SevenNet-0 (machine-learned potential) run on rock-salt silver monochloride finished: bulk modulus = 40 GPa [experiment: bulk modulus = 44 GPa]
PBEsol run on Zr4CN3 [R-3m], +1.2% biaxial strain parallel to (0001) finished: volume = 12.2 Å³ per atom
PBE run on Ti2InCN2 [Cm] finished: shortest distance from C to its first shell of neighbours = 2.083 Å, longest distance from C to its first shell of neighbours = 2.305 Å
LDA run on Pb4S3Se [R-3m], -0.8% uniaxial strain parallel to [0001] (remark: without LO-TO splitting) finished: top optical phonon = 234 cm⁻¹
PET-OMat-S (machine-learned potential) run on SnGeSTe [R3m] (remark: without LO-TO splitting) finished: top optical phonon = 202 cm⁻¹
vdW-DF-C09 run on Ru5Pt3 [P-6m2], +1% biaxial strain parallel to (0001) finished: density of states within about 0.2 eV of the Fermi level = 1.153 states/eV per atom
PBEsol run on Mg3Zn2O5 [C2/m], +3% uniaxial strain parallel to [001] finished: lattice constant a = 9.969 Å, lattice constant b = 2.980 Å, lattice constant c = 7.548 Å, density = 4.872 g/cm³, mean distance to the nearest neighbour = 2.117 Å, shortest distance from O to its first shell of neighbours = 2.100 Å
PET-OMAD-S (machine-learned potential) run on SrC2N2Te2 [C2/c] finished: energy of formation = -0.11 eV per atom
r2SCAN run on tripotassium bismuthide (K3Bi) [Fm-3m], at p = 2 GPa finished: mean electron mass = 0.13 electron masses
rev-vdW-DF2 run on WMoSe3Te [P3m1] finished: lattice constant a = 3.361 Å, lattice constant c = 13.30 Å, density = 8.222 g/cm³, mean distance to the nearest neighbour = 2.579 Å
LDA run on Co3Pt2Si10 [I4/mmm], -1.5% biaxial strain parallel to (100) finished: density of states within about 0.4 eV of the Fermi level = 0.231 states/eV per atom
PBEsol run on Li2BaSrF6 [P4/mmm] finished: lattice constant a = 3.895 Å, lattice constant c = 7.787 Å, density = 4.959 g/cm³, mean distance to the nearest neighbour = 2.090 Å
SevenNet-l3i5 (machine-learned potential) run on TiSnS3Se [P3m1] (remark: doubtful: it includes the strain energy of another functional's geometry) finished: energy of formation = -0.57 eV per atom
PBE run on Fe3Co [Pm-3m] finished: volume = 11.8 Å³ per atom
r2SCAN run on Co2Cr3O8 [P63mc] finished: net moment = 0.31 μB per atom
PBE run on NbSSe, free-standing 2D crystal, both in-plane lattice constants changed by -0.5% finished: calculated band gap = 0.00 eV
r2SCAN+rVV10 run on Ag2Nb4O11 [C2/m] (remark: doubtful) finished: mean electron mass = 1.36 electron masses
PET-OMAD-S (machine-learned potential) run on SbNb2AsO10 [Pm], +1.2% biaxial strain parallel to (001) finished: volume = 13.4 Å³ per atom
MACE-MPA-0 (machine-learned potential) run on Hf2CN [R-3m], -0.5% biaxial strain parallel to (0001) finished: energy relative to the unstrained cell = 1.092 meV/atom, mean in-plane stress, positive in tension = -2.907 GPa
SevenNet-l3i5+D3(BJ) (machine-learned potential) run on Sn4S7Se [P3m1] (remark: without LO-TO splitting) finished: top optical phonon = 334 cm⁻¹
PBEsol run on MnCo2Ge [Fm-3m], on the lattice of MnCo2Si finished: density of states within about 0.2 eV of the Fermi level = 0.307 states/eV per atom, mean Fermi velocity = 5.151 10⁵ m/s, spin polarisation near the Fermi level = 94.81 %, shear modulus (Hill average) = 121.8 GPa, Young's modulus (Hill average) = 320.1 GPa, elastic constant C11 = 383.0 GPa
RPBE run on CdGa2SiO6 [P-6m2] finished: density of states within about 0.2 eV of the Fermi level = 0.056 states/eV per atom
SevenNet-l3i5+D3(BJ) (machine-learned potential) run on orthorhombic perovskite strontium zirconium trioxide [Pnma] finished: volume = 14.1 Å³ per atom [experiment: volume = 13.79 Å³/atom (diffraction)]
r2SCAN run on dicopper tin trisulfide (Cu2SnS3) [Cm], Imm2-ordered finished: volume = 20.0 Å³ per atom [experiment: Cu2SnS3 (Cc): volume = 20.06 Å³/atom (293 K, diffraction)]
PBE run on WMo4As3P2 [Cm] finished: lattice constant a = 14.38 Å, lattice constant b = 3.305 Å, lattice constant c = 6.629 Å, density = 9.059 g/cm³, mean distance to the nearest neighbour = 2.486 Å, β of the conventional cell = 96.09 °
GLLB-SC run on ScGaO3 [R3c] finished: mean electron mass = 0.49 electron masses
PBEsol+D3(BJ) run on AgCuCl2 [P3m1], at 6 GPa (remark: doubtful: it relaxed to a cell whose proportions differ from the given one's by over 8%) finished: calculated smallest direct gap = 0.585 eV
PBE run on TiTaSi2 [R-3m], +2% biaxial strain parallel to (0001) finished: volume = 16.9 Å³ per atom
rev-vdW-DF2 run on PbWSe4 [P2/m] finished: density = 7.949 g/cm³, mean distance to the nearest neighbour = 2.596 Å, lattice constant a = 5.736 Å, lattice constant b = 3.525 Å, lattice constant c = 7.341 Å, β of the conventional cell = 95.85 °
PBE run on dicopper telluride (Cu2Te) [I41/amd] finished: volume = 20.9 Å³ per atom
WC run on YScGaN3 [Imm2] finished: hole mass (harmonic mean over directions) = 0.572 m_e
PET-OMat-S (machine-learned potential) run on InV2CoH6 [Amm2] finished: volume = 7.9 Å³ per atom